DFT results

Al1 O4 Ta1 (P-4m2), at p = 1.5 GPa by PBEsol -> change in volume -0.741 %
greenockite (CdS) by BLYP -> volume 27.7 Å³ per atom; vs measured: volume = 25.12 Å³/atom (diffraction)
Mo2 S10 Sn3 (C2/m), +2.4% strain along the [010] axis, no transverse cell relaxation by rev-vdW-DF2 -> calculated band gap 0.00 eV
Pb2SnSe3 (Immm) by PBE -> lowest optical phonon at the zone centre (negative if imaginary) -39.74 cm⁻¹